DFT results

When tetragonal Mn₂GaBi₃ (P4̄m2, No. 115) is calculated with MS1, the net magnetic moment is 1.27 μB per atom.
When trigonal ordered Ga₀.₅Al₀.₅Te₀.₁₂₅Se₀.₈₇₅ (P3m1, No. 156) ([112̄0] axis strained uniaxially by +2%) is calculated with r2SCAN+D3(BJ), the volume is 25.7 Å³ per atom.
When rhombohedral SiSTe (R3̄m, No. 166) ((0001) biaxial strain, ε = -1.5%) is calculated with optB86b-vdW, the volume is 22.0 Å³ per atom.
We ran r2SCAN on η-AuSn₄ (Ccce, No. 68) ([001] axis strained uniaxially by +1.6%) and found that its volume is 25.7 Å³ per atom. Measurements on unstrained AuSn4 (Aea2) find a volume of 24.84 Å³/atom (diffraction).
When trigonal SrBePH (P3m1, No. 156) is calculated with PET-OMAD-S (machine-learned potential), the volume is 14.7 Å³ per atom.
We ran r2SCAN+D3(BJ) on trigonal TiPtTe₄ (P3̄m1, No. 164) and found that its lowest optical phonon at the zone centre (negative if imaginary) is 29.50 cm⁻¹.
When tetragonal TiAu₂ (I4/mmm, No. 139) ([100] axis strained uniaxially by +1.6%) is calculated with PBEsol, the density of states within about 0.2 eV of the Fermi level is 0.604 states/eV per atom, the mean Fermi velocity is 2.071 10⁵ m/s, the spin polarisation near the Fermi level is 27.63 %, the largest spin moment on one atom is 0.240 μB, the energy relative to the unstrained cell is -0.360 meV/atom and the uniaxial stress, positive in tension is -0.326 GPa.
When Sr2CaMg6N6 (P-31m) is calculated with LDA (remark: doubtful: it includes the strain energy of another functional's geometry), the energy of mixing from SrMg2N2 and CaMg2N2 in the P-3m1 structure is 8.655 meV/atom.
When cubic trichromium silicide (Cr₃Si) (Fm3̄m, No. 225) (using the Co₃Si cell parameters) is calculated with PBEsol+SOC, the density of states within about 0.2 eV of the Fermi level is 0.912 states/eV per atom and the largest spin moment on one atom is 0.015 μB.
We ran LDA on AlSiP (P3m1) (-4.5% uniaxial strain along [0001], other dimensions held) and found that its energy relative to the unstrained cell is 23.90 meV/atom and its uniaxial stress, positive in tension is -8.667 GPa.
When MgVO3 (Cmcm) is calculated with PBEsol, the lowest optical phonon at the zone centre (negative if imaginary) is 89.45 cm⁻¹.
We ran HISS on rhombohedral ordered In₀.₂Ga₀.₆Al₀.₂N (R3m, No. 160) and found that its volume is 11.7 Å³ per atom.
We ran r2SCAN on SnGe2 (P-3m1) (+0.5% biaxial strain in the (0001) plane) and found that its strain normal to the (0001) plane is -0.195 %.
When In2Al3Sb5 (I-4m2) is calculated with PBEsol, the transverse speed of sound in a polycrystal is 2.276 km/s and the elastic Debye temperature is 239.5 K.
When IrRhPt10 (I4/mmm) (+3% biaxial strain in the (001) plane) is calculated with r2SCAN, the strain normal to the (001) plane is -3.959 %.
When NaLiSn2Br6 (R3) is calculated with PBEsol, the volume is 30.3 Å³ per atom.